Calculated properties

According to PBEsol + spin-orbit coupling, ε-Cu3Sn in Pmmn has a bulk resistivity at room temperature of 6.1 μΩ·cm. In the lab, Cu3Sn (Cmcm) shows a resistivity of 8.93 μΩ cm (polycrystal, 295 K, van der Pauw).